Computed values

formula	symmetry	case	theory	remark	average volume per atom [Å³/atom]	measured
C$_{32}$H$_{30}$O$_{8}$S$_{2}$	P-1	at 1.5 GPa	HSE06+D3(BJ)	doubtful: the cell isn't fully relaxed	8.8	C32H30O8S2 (P-1) at ambient pressure: volume = 9.78 Å³/atom (100 K, diffraction)
Ag$_{8}$In$_{3}$Sn intermetallic	R3m	-	SG4	-	19.4	-
As$_{4}$Bi$_{5}$S	Immm	-	PET-OMat-S (machine-learned potential)	-	27.2	-
stannite Ag$_{2}$Se$_{4}$SiZn	-	-0.5% biaxial strain in the (001) plane	SevenNet-l3i5 (machine-learned potential)	-	24.9	-
LuCu2Si	Cmcm	+2% biaxial strain in the (100) plane	r²SCAN	-	15.8	-
La2Pt4InPb3	P-4m2	-	PET-MAD-S 1.6 (machine-learned potential)	-	24.0	-
CdSiAsN	I212121	-	r²SCAN	-	17.6	-
S$_{3}$SeWZr	Pm	-	r2SCAN+rVV10	-	20.6	-
Ti$_{3}$Co$_{2}$Cu$_{3}$ intermetallic	P-62m	-	GGA-PBEsol	-	13.0	-
AgBaO$_{4}$Sb	P-42c	-	r²SCAN	-	23.0	-
GaBP2	P3m1	-	DFT-LDA	-	15.5	-
AgLi$_{2}$LaBi$_{2}$ intermetallic	P-3m1	-	GGA-PBEsol	-	23.4	-
AcRuCoO$_{6}$ (actinium ruthenium cobalt oxide)	P312	-	GGA-PBEsol	-	12.8	-
ZrZn$_{2}$Ga intermetallic	P6$_{3}$/mmc	-	PET-MAD-S 1.6 (machine-learned potential)	-	16.8	-
ScRh2NiB	P4/mmm	-	GGA-PBEsol	-	12.8	-
WCo$_{3}$ intermetallic	P-6m2	-	EAM (force field)	-	12.9	WCo3 (P63/mmc): volume = 11.69 Å³/atom (diffraction)
Sc$_{3}$ZrPt$_{2}$ intermetallic	P4/mmm	-	SOGGA11	-	20.2	-
CsYHgSe$_{3}$ (cesium yttrium mercury selenide)	Cmcm	-0.75% uniaxial strain along [010]	PET-OMAD-S+D3(BJ) (machine-learned potential)	-	28.1	unstrained CsYHgSe3 (Cmcm): volume = 30.65 Å³/atom (153 K, diffraction)
YRh3Si2	P6/mmm	-	HSE	-	15.7	-
LaPtSi$_{2}$ (lanthanum platinum silicide)	Cmcm	-	GGA-PBEsol	-	19.2	-
Mn$_{3}$PdNi$_{4}$ intermetallic	I4/mmm	-	GGA-PBEsol	-	11.2	-
AlAs$_{2}$In$_{3}$P$_{2}$	P3m1	-	PET-MAD-S 1.6 (machine-learned potential)	-	25.7	-
Ru4LiGaGe2	P4/mmm	-	r²SCAN	-	13.1	-
LuInSe2	R3m	-	GGA-PBEsol	-	26.3	-
Ag$_{2}$AsInS$_{4}$	I-4	-	r²SCAN	-	24.5	-
FeLuNO	P4/mmm	-	OFR2	-	11.6	-
TiTa$_{4}$Re$_{5}$ intermetallic	P4/mmm	-	GGA-PBEsol	-	15.7	-
Cu$_{2}$Al$_{3}$ intermetallic	P-3m1	-0.8% biaxial strain in the (10-10) plane	r²SCAN	-	14.4	-
Hf$_{4}$Se$_{8}$Te$_{2}$Ti	P3m1	-	r2SCAN+rVV10	-	25.7	-
Nb12InAl3	Pmmm	+1.5% uniaxial strain along [010]	GGA-PBEsol	-	17.4	-
GaB3N4	Imm2	at 2 GPa	r2SCAN+D4	-	9.9	-
cubic Laves phase Cr$_{2}$Nb	-	+1% uniaxial strain along [110]	SevenNet-0 (machine-learned potential)	-	14.1	unstrained Cr2Nb (Fd-3m): volume = 14.13 Å³/atom (diffraction)